Simulation summary

r2SCAN meta-GGA gives rock-salt columbium carbide (ε_biax = +1% in the (110) plane) a density of states within about 0.2 eV of the Fermi level of 0.358 states/eV per atom, a mean Fermi velocity of 8.284 10⁵ m/s, a Drude plasma energy (mean over directions) of 7.567 eV, a resistivity times mean free path, ρλ (mean over directions) of 7.239 10⁻¹⁶ Ω m², an energy relative to the unstrained cell of 4.358 meV/atom and a mean in-plane stress, positive in tension of 6.058 GPa.
Experimentally, VO2 (low-temperature phase, P21/c) at ambient pressure has a highest zone-centre phonon of 710 cm⁻¹ (infrared-active, E perpendicular to a_m, infrared spectroscopy). r2SCAN meta-GGA predicts that tetragonal rutile vanadium(IV) oxide (at a pressure of 2.5 GPa) (remark: without LO-TO splitting) has a top optical phonon of 661 cm-1.
PBEsol+DMFT predicts that TaMoIr2 in Cmmm has a calculated band gap of 0.00 eV.
HISS predicts that P₂YZr in P4/mmm has a density of states within about 0.2 eV of the Fermi level of 0.262 states/eV per atom and a mean Fermi velocity of 8.861 10⁵ m/s.
DD-RSH-CAM predicts that BrCoO₆Sr in P312 (ε_[0001] = +0.5%, uniaxial) has a calculated smallest direct gap of 4.921 eV.
HSE06 hybrid DFT gives beta-sodium azide (relaxed from R3̄m) a volume of 14.9 Å³/atom.
r2SCAN meta-GGA predicts that Be2CuInS4 in I-42m has a mean electron mass of 0.30 m_e.
DFT-LDA gives Cd₂O₄Rb₂Sr in C2/m a volume of 18.8 Å³/atom.
rev-vdW-DF2 gives Ag₂CsF₆Rh in R3̄ (ε_[112̄0] = -0.8%, uniaxial) an energy relative to the unstrained cell of 0.153 meV/atom and a uniaxial stress, positive in tension of -0.312 GPa.
As measured, Bi2O2Se (I4/mmm) at ambient pressure has a thermal conductivity of 1 W/(m K) (polycrystal, 295 K, measured total). As measured, Bi2O2Se (I4/mmm) at ambient pressure has a thermal conductivity of 1.74 W/(m K) (single crystal, in the basal plane, 300 K, frequency-domain thermoreflectance) and a thermal conductivity of 0.92 W/(m K) (single crystal, along c, 300 K, frequency-domain thermoreflectance). PET-OMAD-S (machine-learned potential) gives Bi2O2Se in I4/mmm (at 7.5 GPa) a mean lattice thermal conductivity at 300 K of 5.822 W/(m K), a lattice thermal conductivity across the c axis at 300 K of 7.023 W/(m K), a lattice thermal conductivity along the c axis at 300 K of 3.420 W/(m K) and a mean lattice thermal conductivity at 300 K with a single isotope of each element of 5.926 W/(m K).
MS1 gives Al₆As₃P₂Sb in P3m1 a volume of 23.3 Å³/atom.
PBEsol+DMFT predicts that AlFeMn in P4/nmm has a largest lasting moment of a d shell in the paramagnet of 1.012 μB, a largest instantaneous moment of a d shell of 2.032 μB and a mass enhancement of the quasiparticles of 2.111.